When Sb2Si3S9 (space group P63/m, no. 176) (-1% (0001) biaxial strain) is calculated with DD-PBE0, the calculated Eg (direct) is 2.851 eV.
We ran DD-PBE0 on PbCd2STe2 (space group Imm2, no. 44) (+1% (001) biaxial strain) and found that its calculated Eg (direct) is 1.838 eV.
When ZnHg4Se2Te3 (space group I-4m2, no. 119) (+0.5% (001) biaxial strain) is calculated with HSE06, the calculated Eg (direct) is 0.177 eV.
When KNaNb2S6 (space group Cm) is calculated with HSE06, the calculated Eg (direct) is 0.362 eV.
When In3Ga3AsP5 (space group Pm, no. 6) is calculated with r2SCAN, the calculated Eg (direct) is 1.347 eV.
In the lab, unstrained TiO2 (anatase, I41/amd) shows a smallest direct gap of 3.98 eV (experiment quoted from earlier work). We ran DD-RSH-CAM on anatase TiO2 (space group I41/amd) (+3.38% shear strain between [001] and [100]) and found that its calculated Eg (direct) is 4.954 eV.
When RbHg2InTe4 (space group I222, no. 23) is calculated with vdW-DF-cx, the calculated Eg (direct) is 1.520 eV.
We ran HSE06 on Ca6MoW3O18 (space group R3, no. 146) and found that its calculated Eg (direct) is 4.620 eV.
When Ag2ZnSiSe2Te2 (space group C2, no. 5) is calculated with HSEsol, the calculated Eg (direct) is 1.126 eV.
When C6H4FNO2 (space group P1) (at 2 GPa) is calculated with rVV10, the calculated Eg (direct) is 2.928 eV.
We ran PBEsol on TaNbO5 (space group Pm, no. 6) and found that its calculated Eg (direct) is 2.452 eV.
We ran HSE12 on Zr3GeO8 (space group I-42m, no. 121) and found that its calculated Eg (direct) is 6.497 eV.